Relaxed structures from a DFT study of Ir on Ba's site in BaTiO3 (P4mm)

They can include metastable forms and reference structures, such as a clean host or a free molecule. Learned potentials proposed many of the starting structures, and made any amorphous part.

A periodic cell (Ba11IrO36Ti12, charge +3), relaxed in HSE06 with forces of up to 0.13 eV/Å left:
60
Lattice="-3.972 -7.944 -4.1134 3.972 -7.944 4.1134 -7.944 3.972 4.1134" pbc="T T T"
Ti -5.702 -6.04 -2.109
O -1.956 -12.008 -1.958
O -1.947 -3.938 -1.965
O -3.925 -9.987 -1.898
O -3.905 -5.983 -1.881
O -5.942 -7.977 -1.744
Ba -7.984 -4.057 -0.05
Ba -0.057 -3.915 -0.052
Ba -3.921 -7.978 0.042
Ba -3.992 -3.986 -0.001
O -5.935 -5.971 0.1
O -1.944 -6.01 0.131
O -5.978 -2.064 0.108
O -1.59 -1.437 0.086
O -5.982 -10.093 0.223
O -1.968 -9.977 0.171
O -9.934 -6.095 0.16
Ti -10.036 -5.918 1.906
Ti -6.04 -5.942 1.918
Ti -2.044 -5.853 1.906
Ti -9.925 -2.108 1.909
Ti -6.065 -2.045 1.903
Ti -1.926 -1.793 1.938
O -1.951 -12.155 1.966
Ti -5.928 -9.9 2.004
Ti -1.968 -9.904 1.95
O -1.95 -3.998 1.982
O -3.812 -1.96 1.961
O -6.052 0.015 2.046
O -4.052 -10.112 2.139
O 0.008 -9.98 2.143
O -6.01 -8.062 2.072
O -2.008 -8.082 2.13
O -7.881 -5.991 2.08
O -3.937 -6 2.085
O 0.034 -6.017 2.141
O -9.863 -4.006 2.104
O -5.943 -3.988 2.092
O -7.916 -2.021 2.083
Ba -7.98 -8.027 4.031
Ba -3.964 -7.963 4.027
Ba -3.976 -3.962 3.975
Ba -0.025 -7.943 4.08
Ba -7.972 -3.999 4.058
Ba 0.001 -3.992 4.071
Ba -3.983 -0.015 4.058
O 2.422 -6.544 4.211
O -5.989 -6.045 4.176
O -5.973 -1.952 4.158
O -5.94 -9.87 4.287
O -2.061 -5.868 4.298
Ti -6.08 -1.89 5.949
Ti -6.061 -6.116 5.955
Ti -1.957 -6.067 6.092
O -0.141 -5.94 6.182
O -5.945 -3.992 6.177
O -4.114 -5.734 6.304
O -4.078 -2.257 6.3
O -2.545 -4.009 6.734
Ir -4.407 -3.988 7.306

A periodic cell (Ba11IrO36Ti12, charge +2, net moment 1 μB), relaxed in HSE06 with forces of up to 0.14 eV/Å left:
60
Lattice="-3.972 -7.944 -4.1134 3.972 -7.944 4.1134 -7.944 3.972 4.1134" pbc="T T T"
Ti -5.857 -6.039 -2.196
O -2.024 -11.87 -2.058
Ti -2.176 -9.832 -2.08
O -8.029 -5.86 -1.969
O -3.959 -5.919 -1.98
O -2.005 -3.966 -2.016
O -1.953 -7.907 -1.948
O -5.988 -7.847 -1.916
O -3.925 -9.877 -1.745
Ba -8.043 -3.979 -0.052
Ba -0.067 -11.902 -0.049
Ba -4.011 -7.905 0.03
Ba -0.038 -7.927 -0.031
Ba -0.027 -4.073 -0.018
Ba -3.984 -3.992 -0.004
O -1.994 -13.853 0.149
O -1.952 -9.911 0.138
O -5.953 -5.912 0.144
O -5.96 -1.983 0.109
O -5.996 -9.943 0.152
O -1.973 -5.96 0.163
O -1.517 -1.77 0.156
Ti -6.077 -5.915 1.927
Ti -10.036 -2.055 1.876
Ti -6.053 -2.032 1.895
Ti -2.096 -10.001 1.966
Ti -6.114 -9.818 1.982
Ti -2.05 -6.053 1.964
O -7.94 -5.936 2.021
O -3.82 -1.973 1.995
Ti -1.97 -2.007 2.041
O -1.938 -11.846 2.123
O -3.969 -9.993 2.105
O -7.92 -9.728 2.082
O -5.928 -7.931 2.106
O -1.987 -7.921 2.133
O 0.133 -6.055 2.117
O -3.905 -5.922 2.127
O -5.942 -3.942 2.099
O -1.881 -3.873 2.073
O -7.895 -1.974 2.069
O -5.897 0.006 2.098
O 0.115 -9.848 2.162
Ba -3.992 -7.97 4.032
Ba -3.978 -3.964 4.027
Ba 0.126 -7.979 4.063
Ba 0.009 -3.987 4.082
Ba -3.991 0.019 4.065
O -5.967 -9.908 4.223
O -5.997 -5.945 4.202
O -1.931 -5.947 4.204
O -6.399 2.193 4.249
O -5.907 -2.025 4.273
Ti -6.051 -6.096 5.984
Ti -1.88 -6.091 5.978
Ti -5.96 -1.882 6.077
O -3.96 -6.094 6.169
O -5.479 -4.018 6.41
O -2.439 -4.034 6.402
Ir -3.973 -4.703 7.476

A periodic cell (Ba11IrO36Ti12, charge +1), relaxed in HSE06 with forces of up to 0.11 eV/Å left:
60
Lattice="-3.972 -7.944 -4.1134 3.972 -7.944 4.1134 -7.944 3.972 4.1134" pbc="T T T"
Ti -5.866 -6.037 -2.19
O -2.017 -11.875 -2.055
Ti -2.159 -9.84 -2.148
O -1.952 -7.908 -1.951
O -8.003 -5.875 -1.97
O -3.963 -5.921 -1.973
O -2.011 -3.956 -1.998
O -5.981 -7.865 -1.924
O -3.926 -9.89 -1.799
Ba -0.06 -11.902 -0.052
Ba -4.012 -7.929 0.022
Ba -0.043 -7.935 -0.034
Ba -8.032 -3.979 -0.05
Ba -3.991 -3.989 -0.005
O -5.958 -1.975 0.12
O -1.622 -1.796 0.113
O -1.997 -13.852 0.158
O -5.983 -9.945 0.178
O -1.962 -9.911 0.159
O -1.98 -5.96 0.164
O -5.951 -5.927 0.159
Ti -6.068 -5.945 1.946
Ti -10.036 -2.038 1.892
Ti -6.048 -2.025 1.911
Ti -2.089 -9.995 1.971
Ti -6.113 -9.883 1.987
Ti -2.048 -6.03 1.969
O -7.945 -5.938 2.027
O -3.821 -1.977 2.005
Ti -1.968 -1.994 1.965
O -1.944 -11.856 2.133
O -3.962 -9.982 2.121
O -7.923 -9.751 2.083
O -5.93 -7.919 2.123
O -1.988 -7.908 2.14
O 0.124 -6.043 2.107
O -3.908 -5.917 2.133
O -5.942 -3.938 2.108
O -1.886 -3.886 2.067
O -7.892 -1.968 2.085
O -5.892 0.015 2.112
O 0.089 -9.857 2.161
Ba -3.997 -7.953 4.051
Ba 0.1 -7.963 4.062
Ba -3.975 -3.968 4.053
Ba 0.011 -3.975 4.069
Ba -7.965 -0.074 4.082
Ba -3.988 0.004 4.069
O -5.962 -9.898 4.24
O -6.007 -5.934 4.221
O -1.921 -5.935 4.218
O -6.303 2.164 4.218
O -5.912 -2.02 4.26
Ti -6.053 -6.042 6.019
Ti -1.88 -6.049 6.006
O -3.954 -6.089 6.128
Ti -5.96 -1.931 6.069
O -5.576 -4.007 6.379
O -2.343 -4.012 6.371
Ir -3.965 -4.722 7.482

A periodic cell (Ba11IrO36Ti12, net moment 1 μB), relaxed in HSE06 with forces of up to 0.15 eV/Å left:
60
Lattice="-3.972 -7.944 -4.1134 3.972 -7.944 4.1134 -7.944 3.972 4.1134" pbc="T T T"
Ti -5.943 -6.027 -2.209
O -2.018 -11.91 -1.967
O -3.971 -9.946 -1.974
O -5.975 -7.946 -1.985
O -1.94 -7.945 -1.977
O -7.935 -5.976 -1.974
O -3.954 -5.928 -1.98
O -1.963 -3.945 -2
Ba -4.003 -3.99 -0.051
Ba -0.041 -11.895 0.017
Ba -4.011 -7.967 -0.043
Ba -7.949 -4.001 -0.008
O -1.969 -5.987 0.1
O -5.96 -1.964 0.113
O -2.023 -2.031 0.088
O -2.067 -13.836 0.158
O -2.005 -9.916 0.165
O -9.867 -6.025 0.159
O -5.972 -5.993 0.151
O -6.016 -9.962 0.272
Ti -1.969 -1.937 1.831
Ti -6.049 -6.021 1.941
Ti -2.023 -5.995 1.886
Ti -10.037 -5.903 1.902
Ti -10.023 -2.081 1.901
Ti -6.021 -2.015 1.906
Ti -2.073 -9.952 1.962
Ti 1.907 -5.848 1.989
O -1.973 -11.883 2.136
Ti -6.023 -9.928 2.058
O -3.95 -9.91 2.138
O 0.068 -9.893 2.11
O -1.958 -7.923 2.123
O -7.908 -5.965 2.139
O -3.922 -5.983 2.064
O 0.035 -5.988 2.115
O -5.961 -3.952 2.068
O -1.942 -3.985 2.069
O -7.89 -1.98 2.111
O -3.935 -1.965 2.065
O -5.948 0.006 2.121
O -5.944 -7.925 2.153
O -5.891 -11.929 2.263
O -7.965 -9.8 2.314
O 2.125 -7.917 2.253
Ba -3.97 -3.974 3.742
Ba 0.021 -7.95 4.065
Ba -3.981 -7.924 4.081
Ba -7.932 -3.985 4.08
Ba -0.056 -3.959 4.089
Ba -7.962 0.007 4.079
Ba -3.979 -0.042 4.077
O -5.901 -9.886 4.259
O -5.907 -5.924 4.284
O -1.993 -5.943 4.32
O -5.922 -1.992 4.308
Ti -6.015 -6.053 6.094
Ti -1.932 -6.058 6.11
O -3.923 -5.943 6.396
Ir -3.878 -3.898 6.637

A periodic cell (Ba11IrO36Ti12, charge -1), relaxed in HSE06:
60
Lattice="-3.972 -7.944 -4.1134 3.972 -7.944 4.1134 -7.944 3.972 4.1134" pbc="T T T"
Ti -5.974 -6.022 -2.199
O -2.014 -11.917 -1.966
O -3.968 -9.953 -1.968
O -5.961 -7.952 -1.972
O -1.939 -7.945 -1.97
O -7.908 -5.996 -1.967
O -3.948 -5.924 -1.966
O -1.967 -3.931 -1.997
Ba -0.045 -11.909 0.02
Ba -4.016 -7.979 -0.03
Ba -7.934 -4.002 0.02
Ba -4.001 -3.983 -0.048
O -5.968 -5.992 0.15
O -1.964 -5.986 0.096
O -5.961 -1.951 0.108
O -2.016 -2.025 0.093
O -2.064 -13.834 0.163
O -1.998 -9.918 0.164
O -9.864 -6.031 0.163
O -5.995 -9.97 0.256
Ti -1.963 -1.928 1.838
Ti -6.042 -6.043 1.947
Ti -2.012 -5.994 1.884
Ti -10.027 -5.926 1.911
Ti -10.034 -2.073 1.907
Ti -6.023 -1.983 1.908
Ti -2.08 -9.955 1.97
Ti 1.925 -5.916 1.993
O -1.969 -11.883 2.143
Ti -6.056 -10.023 2.059
O -3.93 -9.905 2.142
O 0.062 -9.898 2.117
O -1.952 -7.917 2.124
O -7.913 -5.961 2.141
O -3.92 -5.989 2.057
O 0.025 -5.978 2.114
O -1.936 -3.989 2.055
O -5.969 -3.935 2.062
O -7.894 -1.971 2.112
O -3.933 -1.949 2.056
O -5.953 0.008 2.13
O -5.959 -7.908 2.155
O -5.796 -11.947 2.285
O -7.976 -9.814 2.285
O 2.038 -7.918 2.268
Ba -3.966 -3.964 3.713
Ba -3.99 -7.916 4.086
Ba 0.007 -7.937 4.085
Ba -7.93 -3.986 4.079
Ba -0.048 -3.964 4.083
Ba -3.979 -0.053 4.082
Ba -7.959 0.008 4.08
O -5.901 -9.877 4.258
O -5.915 -5.917 4.28
O -1.992 -5.93 4.323
O -5.93 -1.999 4.304
Ti -6.02 -6.005 6.099
Ti -1.979 -5.982 6.117
O -3.93 -5.948 6.377
Ir -3.86 -3.9 6.517

A periodic cell (Ba11IrO36Ti12, charge +5), relaxed in HSE06 with forces of up to 0.13 eV/Å left:
60
Lattice="-3.972 -7.944 -4.1134 3.972 -7.944 4.1134 -7.944 3.972 4.1134" pbc="T T T"
Ti -2.143 -6.05 -2.215
O -2.026 -11.86 -2.07
O -8.037 -5.895 -1.999
O -6.016 -7.863 -1.905
O -1.974 -7.903 -1.943
O -3.987 -5.895 -1.871
O -3.97 -9.898 -1.753
Ti -2.193 -9.864 -1.793
Ti -5.896 -5.893 -1.689
Ba -0.105 -11.961 0.012
O -1.969 -9.932 0.044
Ba -0.099 -7.88 0.024
Ba -0.109 -4.013 -0.011
Ba -8.147 -3.947 -0.02
O -5.986 -2.032 0.043
O -0.391 -15.117 0.109
O -6.013 -9.894 0.092
Ba -3.986 -7.866 0.124
O -5.987 -5.872 0.089
Ba -3.931 -3.904 0.058
O -1.521 -1.708 0.064
O -1.948 -5.956 0.191
Ti -6.129 -2.014 1.9
O -2.004 -12.052 1.979
Ti -6.15 -9.766 1.995
O -7.962 -9.708 2.018
O -7.935 -5.92 2.017
Ti -2.098 -5.835 1.993
O -7.916 -1.966 2.04
O -3.81 -1.963 1.994
O 1.955 -11.865 2.082
O -3.97 -10.007 2.097
Ti -2.133 -9.858 2.104
O 0.072 -9.886 2.132
O -2.006 -8.061 2.124
O -5.963 -7.929 2.087
Ti -6.148 -5.858 2.118
O -3.919 -5.917 2.119
O -1.906 -3.982 2.095
O -5.984 -3.95 2.092
O -5.97 0.036 2.064
O 0.262 -6.071 2.223
Ti -2.009 -1.791 2.204
Ba -3.982 -3.931 3.999
Ba 0.109 -7.988 4.068
Ba -4.037 -7.944 4.053
O -6.061 -5.96 4.101
Ba -0.046 -3.958 4.13
O -5.966 -1.969 4.103
Ba -4.058 0.078 4.087
O -5.995 -9.859 4.227
O -1.933 -5.966 4.151
O -6.635 2.344 4.192
Ti -6.104 -6.089 5.947
Ti -1.901 -6.083 5.907
Ti -5.947 -1.869 5.869
O -4.012 -5.997 6.109
O -5.532 -4.019 6.277
O -2.46 -3.994 6.366
Ir -4.011 -4.657 7.494

A periodic cell (Ba11IrO36Ti12, charge +4, net moment 3 μB), relaxed in HSE06 with forces of up to 0.11 eV/Å left:
60
Lattice="-3.972 -7.944 -4.1134 3.972 -7.944 4.1134 -7.944 3.972 4.1134" pbc="T T T"
Ti -2.148 -6.023 -2.197
O -8.045 -5.886 -1.985
O -2.02 -3.934 -2.014
Ti -2.239 -9.819 -1.939
O -6.027 -7.858 -1.886
O -1.985 -7.901 -1.921
O -3.991 -5.857 -1.784
O -3.988 -9.883 -1.738
Ti -5.891 -5.883 -1.685
Ba -0.111 -11.942 -0.007
Ba -0.098 -7.901 0.007
Ba -0.076 -3.997 -0.033
Ba -8.178 -3.949 -0.027
O -5.983 -2.046 0.05
O -6.016 -9.902 0.143
O -1.988 -9.926 0.057
Ba -3.984 -7.867 0.115
O -6.003 -5.863 0.088
Ba -3.935 -3.896 0.058
O -1.556 -1.711 0.1
O -0.374 -15.11 0.24
O -1.929 -5.955 0.195
Ti -6.13 -2.042 1.88
O -2.004 -12.044 1.969
Ti -2.135 -9.867 2.005
Ti -6.158 -9.782 1.961
O -7.979 -9.682 2.026
O -7.931 -5.921 2.025
Ti -2.08 -5.835 1.987
O 1.922 -3.921 2.031
O -7.929 -1.972 2.044
O -3.798 -1.967 1.99
O -5.925 -0.005 2.047
O -3.983 -10.01 2.091
O 0.098 -9.88 2.123
O -2.002 -8.059 2.12
O -5.961 -7.899 2.088
Ti -6.144 -5.892 2.11
O -3.91 -5.918 2.112
O -5.972 -3.955 2.101
O -1.894 -3.981 2.087
Ti -1.993 -1.763 2.076
O 0.24 -6.073 2.221
Ba -4.015 -7.961 4.038
Ba 0.072 -7.977 4.046
Ba -3.971 -3.941 3.991
O -6.041 -5.964 4.114
Ba -0.05 -3.954 4.114
O -5.963 -1.981 4.114
Ba -4.056 0.068 4.076
O -1.943 -5.961 4.178
O -6.538 2.29 4.219
O -5.998 -9.838 4.267
Ti -1.933 -6.122 5.947
Ti -5.951 -1.862 5.876
Ti -6.066 -6.103 5.958
O -3.978 -6.086 6.112
O -5.516 -3.994 6.304
O -2.513 -3.955 6.391
Ir -4.031 -4.622 7.463

A periodic cell (Ba11IrO36Ti12, charge +5), relaxed in DD-RSH-CAM with forces of up to 0.18 eV/Å left:
60
Lattice="-3.972 -7.944 -4.1134 3.972 -7.944 4.1134 -7.944 3.972 4.1134" pbc="T T T"
Ti -2.161 -6.035 -2.239
O -2.005 -11.857 -2.063
O -1.998 -7.885 -1.964
O -8.015 -5.929 -2.004
O -5.981 -7.862 -1.94
O -3.992 -5.887 -1.895
O -3.966 -9.893 -1.77
Ti -2.205 -9.86 -1.821
Ti -5.905 -5.895 -1.677
Ba -0.12 -11.92 0.005
O -1.992 -9.919 0.039
Ba -0.119 -7.866 0.025
Ba -8.152 -3.952 -0.019
Ba -0.108 -4.02 0.004
O -1.489 -1.748 -0.017
O -0.301 -15.188 0.055
O -6.007 -9.877 0.086
Ba -3.974 -7.853 0.117
O -5.982 -5.877 0.094
Ba -3.932 -3.894 0.066
O -5.998 -2.025 0.051
O -1.969 -5.952 0.238
Ti -6.15 -1.987 1.9
O -2.017 -12.06 1.993
O -7.945 -9.736 2.016
Ti -6.121 -9.716 2.01
O -7.927 -5.9 2.028
Ti -2.117 -5.819 2.03
O -7.933 -1.965 2.029
O -3.776 -1.955 1.988
O 1.942 -11.849 2.067
O -3.99 -9.999 2.098
O 0.044 -9.896 2.118
Ti -2.139 -9.848 2.098
O -2.022 -8.065 2.133
O -5.973 -7.935 2.086
O -3.934 -5.906 2.139
Ti -6.142 -5.807 2.13
O -1.915 -3.981 2.122
O -5.986 -3.941 2.094
O -5.981 0.01 2.061
O 0.283 -6.058 2.228
Ti -1.995 -1.8 2.245
Ba -3.981 -3.923 4.033
Ba 0.103 -7.987 4.064
Ba -4.041 -7.924 4.064
O -6.07 -5.942 4.104
Ba -0.044 -3.961 4.123
O -5.966 -1.966 4.107
Ba -4.064 0.083 4.096
O -6.558 2.235 4.107
O -6.025 -9.86 4.2
O -1.939 -5.969 4.185
Ti -5.937 -1.869 5.87
Ti -6.123 -6.062 5.961
Ti -1.887 -6.088 5.954
O -4.036 -5.977 6.105
O -5.586 -4.023 6.3
O -2.423 -4.113 6.389
Ir -3.99 -4.676 7.49

A periodic cell (Ba11IrO36Ti12, charge +4, net moment 1 μB), relaxed in DD-RSH-CAM with forces of up to 0.12 eV/Å left:
60
Lattice="-3.972 -7.944 -4.1134 3.972 -7.944 4.1134 -7.944 3.972 4.1134" pbc="T T T"
Ti -2.144 -6.013 -2.187
O -8.011 -5.907 -2.003
Ti -2.22 -9.831 -1.873
O -1.994 -7.911 -1.929
O -6.002 -7.85 -1.9
O -3.998 -5.883 -1.857
O -3.979 -9.885 -1.76
Ti -5.9 -5.883 -1.678
Ba -0.102 -11.95 -0.003
O -1.993 -9.931 0.046
Ba -0.104 -7.883 0.006
Ba -0.092 -4.001 -0.026
Ba -8.162 -3.945 -0.014
O -0.417 -15.137 0.089
Ba -3.998 -7.873 0.125
O -5.992 -5.869 0.093
Ba -3.938 -3.897 0.058
O -5.982 -2.026 0.065
O -1.595 -1.733 0.124
O -5.997 -9.903 0.179
O -1.954 -5.959 0.203
Ti -6.129 -2.038 1.897
O -2.006 -12.045 1.988
Ti -2.135 -9.864 2.036
Ti -6.149 -9.805 1.965
O -7.978 -9.723 2.017
O -7.926 -5.916 2.034
Ti -2.099 -5.833 2.001
O 1.941 -3.923 2.041
O -3.781 -1.952 1.989
Ti -1.976 -1.75 2.018
O 1.953 -11.85 2.098
O -3.967 -9.999 2.108
O 0.059 -9.895 2.104
O -2.007 -8.066 2.119
O -5.976 -7.901 2.102
Ti -6.143 -5.902 2.121
O -3.919 -5.918 2.125
O -1.902 -4.006 2.095
O -5.975 -3.938 2.097
O -7.922 -1.972 2.053
O -5.964 0.042 2.069
O 0.259 -6.064 2.212
Ba 0.058 -7.976 4.036
Ba -3.965 -3.926 4.01
Ba -4.026 -7.951 4.062
O -6.055 -5.955 4.107
Ba -0.059 -3.949 4.111
O -5.964 -1.97 4.107
Ba -4.046 0.049 4.071
O -1.942 -5.957 4.186
O -6.51 2.286 4.154
O -6.005 -9.848 4.288
Ti -5.943 -1.874 5.866
Ti -6.104 -6.051 5.951
Ti -1.894 -6.076 5.957
O -4.014 -5.988 6.133
O -5.598 -4.06 6.281
O -2.4 -3.995 6.384
Ir -3.979 -4.652 7.502

A periodic cell (Ba11IrO36Ti12, charge +3), relaxed in DD-RSH-CAM:
60
Lattice="-3.972 -7.944 -4.1134 3.972 -7.944 4.1134 -7.944 3.972 4.1134" pbc="T T T"
Ti -5.668 -6.055 -2.118
O -1.961 -12.007 -1.969
O -1.946 -3.929 -1.978
O -3.919 -9.985 -1.905
O -3.886 -5.989 -1.882
O -5.93 -7.971 -1.747
Ba -7.981 -4.07 -0.065
Ba -0.062 -3.918 -0.062
Ba -3.921 -7.982 0.05
Ba -3.99 -3.987 -0.003
O -5.929 -5.976 0.118
O -1.94 -6.009 0.135
O -5.977 -2.064 0.121
O -1.599 -1.435 0.09
O -1.972 -9.982 0.188
O -9.947 -6.089 0.164
O -5.982 -10.093 0.255
Ti -10.034 -5.914 1.901
Ti -6.035 -5.942 1.921
Ti -2.039 -5.851 1.905
Ti -9.92 -2.113 1.905
Ti -6.077 -2.043 1.909
Ti -1.911 -1.781 1.919
O -1.945 -12.18 1.97
Ti -5.923 -9.899 2.02
Ti -1.964 -9.903 1.96
O -1.94 -4.011 1.98
O -3.782 -1.954 1.958
O -4.05 -10.106 2.15
O 0.007 -9.975 2.139
O -6.008 -8.062 2.086
O -2.005 -8.093 2.128
O -7.875 -5.99 2.075
O -3.926 -5.994 2.083
O 0.04 -6.015 2.133
O -9.864 -4.008 2.098
O -5.945 -3.983 2.088
O -7.92 -2.028 2.077
O -6.063 0.007 2.051
Ba -7.984 -8.018 4.026
Ba -3.964 -7.959 4.022
Ba -3.962 -3.954 3.96
Ba -0.037 -7.935 4.08
Ba -7.982 -4.003 4.052
Ba 0 -3.992 4.079
Ba -3.98 -0.013 4.054
O 2.426 -6.54 4.228
O -5.991 -6.031 4.178
O -5.977 -1.956 4.158
O -5.942 -9.88 4.287
O -2.073 -5.875 4.311
Ti -6.066 -6.114 5.947
Ti -6.08 -1.886 5.939
Ti -1.973 -6.073 6.098
O -0.179 -5.942 6.194
O -5.939 -3.984 6.175
O -4.136 -5.723 6.305
O -4.096 -2.259 6.305
O -2.562 -4.008 6.704
Ir -4.413 -3.983 7.303

A periodic cell (Ba11IrO36Ti12, charge +2, net moment 1 μB), relaxed in DD-RSH-CAM with forces of up to 0.11 eV/Å left:
60
Lattice="-3.972 -7.944 -4.1134 3.972 -7.944 4.1134 -7.944 3.972 4.1134" pbc="T T T"
Ti -5.85 -6.036 -2.199
O -2.025 -11.865 -2.056
Ti -2.182 -9.822 -2.083
O -1.962 -7.903 -1.952
O -8.042 -5.87 -1.977
O -3.959 -5.916 -1.987
O -2.004 -3.972 -2.028
O -5.981 -7.843 -1.92
O -3.928 -9.874 -1.74
Ba -0.075 -11.894 -0.053
Ba -8.042 -3.984 -0.06
Ba -4.011 -7.9 0.034
Ba -0.041 -7.92 -0.032
Ba -0.031 -4.083 -0.017
Ba -3.981 -3.993 -0.003
O -1.959 -9.906 0.148
O -5.959 -1.987 0.109
O -1.993 -13.853 0.155
O -5.998 -9.938 0.174
O -1.971 -5.961 0.181
O -5.953 -5.91 0.154
O -1.514 -1.776 0.164
Ti -6.08 -5.909 1.928
Ti -10.039 -2.054 1.865
Ti -6.054 -2.031 1.883
Ti -2.1 -9.998 1.966
Ti -6.119 -9.805 1.989
Ti -2.05 -6.053 1.971
O -7.938 -5.926 2.024
O -3.81 -1.968 1.993
Ti -1.957 -2 2.03
O -1.945 -11.845 2.119
O -3.967 -9.986 2.108
O -7.925 -9.73 2.088
O -5.939 -7.928 2.108
O -1.985 -7.922 2.133
O 0.141 -6.05 2.124
O -3.901 -5.924 2.128
O -5.94 -3.938 2.096
O -1.881 -3.867 2.077
O -7.891 -1.979 2.061
O -5.902 0.001 2.089
O 0.126 -9.857 2.152
Ba -3.992 -7.972 4.025
Ba -3.974 -3.952 4.019
Ba 0.133 -7.982 4.054
Ba 0.008 -3.982 4.08
Ba -3.984 0.018 4.057
O -5.968 -9.909 4.221
O -1.936 -5.953 4.204
O -5.992 -5.948 4.202
O -5.907 -2.02 4.292
O -6.406 2.189 4.266
Ti -6.047 -6.103 5.974
Ti -1.884 -6.1 5.969
Ti -5.954 -1.866 6.083
O -3.96 -6.106 6.179
O -2.446 -4.055 6.403
O -5.472 -4.045 6.411
Ir -3.973 -4.713 7.472

A periodic cell (Ba11IrO36Ti12, charge +1), relaxed in DD-RSH-CAM with forces of up to 0.14 eV/Å left:
60
Lattice="-3.972 -7.944 -4.1134 3.972 -7.944 4.1134 -7.944 3.972 4.1134" pbc="T T T"
Ti -2.16 -9.833 -2.155
Ti -5.865 -6.033 -2.195
O -2.02 -11.873 -2.056
O -1.962 -7.907 -1.957
O -8.015 -5.884 -1.974
O -3.965 -5.919 -1.979
O -2.011 -3.96 -2.009
O -5.976 -7.864 -1.927
O -3.93 -9.891 -1.802
Ba -0.071 -11.896 -0.057
Ba -8.031 -3.982 -0.054
Ba -4.01 -7.926 0.028
Ba -0.048 -7.929 -0.037
Ba -3.985 -3.992 0
O -5.953 -1.98 0.121
O -1.618 -1.802 0.112
O -2 -13.85 0.165
O -5.982 -9.942 0.201
O -1.97 -9.909 0.17
O -1.977 -5.962 0.179
O -5.952 -5.928 0.17
Ti -6.066 -5.941 1.947
Ti -10.039 -2.037 1.884
Ti -6.043 -2.023 1.901
Ti -1.953 -1.984 1.949
Ti -2.091 -9.99 1.972
Ti -6.117 -9.877 1.996
Ti -2.045 -6.027 1.972
O -7.946 -5.931 2.029
O -3.811 -1.971 2.004
O -1.949 -11.855 2.133
O -3.958 -9.977 2.129
O -7.929 -9.751 2.086
O -5.942 -7.919 2.127
O -1.986 -7.908 2.141
O 0.129 -6.038 2.112
O -3.907 -5.921 2.135
O -5.941 -3.936 2.105
O -1.886 -3.882 2.068
O -7.886 -1.972 2.077
O -5.898 0.013 2.106
O 0.097 -9.866 2.153
Ba -3.994 -7.952 4.047
Ba -3.969 -3.96 4.046
Ba 0.106 -7.963 4.056
Ba 0.009 -3.972 4.069
Ba -7.97 -0.086 4.081
Ba -3.982 0.001 4.064
O -5.964 -9.898 4.24
O -6.005 -5.936 4.224
O -1.925 -5.938 4.223
O -6.31 2.162 4.228
O -5.912 -2.017 4.276
Ti -1.884 -6.054 5.999
Ti -6.05 -6.047 6.011
O -3.954 -6.093 6.139
Ti -5.949 -1.922 6.074
O -5.572 -4.025 6.373
O -2.35 -4.023 6.372
Ir -3.968 -4.724 7.477

A periodic cell (Ba11IrO36Ti12, net moment 1 μB), relaxed in DD-RSH-CAM:
60
Lattice="-3.972 -7.944 -4.1134 3.972 -7.944 4.1134 -7.944 3.972 4.1134" pbc="T T T"
Ti -5.949 -6.027 -2.217
O -2.012 -11.913 -1.97
O -3.971 -9.948 -1.982
O -5.977 -7.945 -1.994
O -1.942 -7.946 -1.983
O -7.938 -5.976 -1.97
O -3.959 -5.931 -1.984
O -1.975 -3.948 -2.003
Ba -4.004 -3.992 -0.054
Ba -0.048 -11.9 0.013
Ba -4.007 -7.965 -0.05
Ba -7.953 -4.001 -0.016
O -1.97 -5.989 0.105
O -5.959 -1.964 0.117
O -2.024 -2.03 0.08
O -2.069 -13.835 0.159
O -2.009 -9.915 0.176
O -9.867 -6.028 0.162
O -5.969 -5.995 0.163
O -6.002 -9.949 0.294
Ti -1.97 -1.937 1.814
Ti -6.044 -6.01 1.941
Ti -2.02 -5.994 1.882
Ti -10.041 -5.908 1.898
Ti -10.029 -2.078 1.899
Ti -6.018 -2.01 1.899
Ti -2.064 -9.952 1.963
Ti 1.914 -5.859 1.993
O -1.978 -11.88 2.133
Ti -5.999 -9.903 2.061
O -3.951 -9.906 2.149
O 0.061 -9.903 2.11
O -1.958 -7.921 2.12
O -7.898 -5.962 2.136
O -3.915 -5.979 2.067
O 0.036 -5.978 2.113
O -1.94 -3.982 2.062
O -5.956 -3.949 2.07
O -7.882 -1.983 2.106
O -3.927 -1.964 2.06
O -5.94 0.005 2.122
O -5.942 -7.924 2.161
O 2.096 -7.922 2.238
O -5.918 -11.916 2.26
O -7.948 -9.826 2.309
Ba -3.957 -3.965 3.741
Ba -3.971 -7.913 4.089
Ba 0.015 -7.945 4.06
Ba -7.931 -3.984 4.081
Ba -0.058 -3.958 4.091
Ba -7.964 -0.002 4.073
Ba -3.972 -0.046 4.076
O -5.899 -9.882 4.264
O -5.909 -5.928 4.295
O -1.991 -5.939 4.338
O -5.916 -1.989 4.323
Ti -1.939 -6.05 6.115
Ti -6.016 -6.049 6.096
O -3.929 -5.971 6.387
Ir -3.908 -3.929 6.654
